Computed values

CdAlPS (space group R3m)
functional: GGA-PBEsol
remark: without LO-TO splitting
top zone-centre optical mode: 422 1/cm

Cd2SnO4 (space group C2/m)
functional: DFT-LDA
atomic volume: 13.0 Å3/atom
experiment: Cd2SnO4 (Pbam): volume = 12.51 Å³/atom (diffraction)

CaCu4In (space group F-43m), +1.5% strain along [001], no Poisson relaxation
functional: v2-sregTM
density of states within about 0.2 eV of the Fermi energy: 0.472 states/eV per atom

Mg3Hg3S4Se2 (space group P4mm)
functional: PET-OMat-S (machine-learned potential)
remark: without LO-TO splitting
top zone-centre optical mode: 246 1/cm

CsTlI2 (space group R3m)
functional: PET-MAD-S 1.6 (machine-learned potential)
G_H: 4.54 GPa
Hill-averaged Young's modulus: 12.08 GPa
elastic modulus C11: 15.25 GPa
elastic modulus C12: 9.40 GPa
elastic modulus C13: 10.17 GPa
elastic modulus C33: 18.17 GPa

Sn3GeS2Se6 (space group P3m1), under biaxial strain of +1.6% in the (0001) plane
functional: DFT-LDA
atomic volume: 23.0 Å3/atom

BaSr3O4 (space group Pm-3m), +2% equibiaxial strain in (001), other strain components zero
functional: GGA-PBEsol
theoretical E_g: 2.29 eV

CaY2SnO6 (space group R3), under biaxial strain of +3% in the (10-10) plane
functional: HSE
remark: without LO-TO splitting
top zone-centre optical mode: 587 1/cm

Ba2MgH6 (space group P-3m1)
functional: DSH
theoretical minimum direct energy gap: 4.646 eV

NaTlSe2 (space group R3m)
functional: DFT-LDA
E_form: -0.51 eV atom⁻¹

NbNi4Ga (space group C2/m), -2% biaxial strain in the (010) plane
functional: r²SCAN
longest Ni–neighbour distance in the first coordination sphere: 2.669 Å
lattice strain Δd/d_0 of the (010) planes: 2.897 %

Nb2VMn3 (space group P4/mmm)
functional: r²SCAN
E_form: -0.01 eV atom⁻¹

alpha-Ti (space group P63/mmc), -1.6% uniaxial strain along [1-100]
functional: PBEsol+DMFT
maximum PM-phase persistent d-shell moment: 0.130 μ_B
largest instantaneous d-electron local moment: 1.677 μ_B
quasiparticle mass enhancement: 1.206

cubic antiperovskite Ca3AuN
functional: optB86b-vdW
E_form: -0.87 eV atom⁻¹

A15 W, under biaxial strain of -1.2% in the (110) plane
functional: GFN1-xTB (tight binding)
total energy per atom referenced to zero strain: 6.219 meV per atom
average in-plane normal stress (+ tensile, − compressive): -4.759 GPa

ScRuNiIn (space group F-43m)
functional: r²SCAN
E_form: -0.43 eV atom⁻¹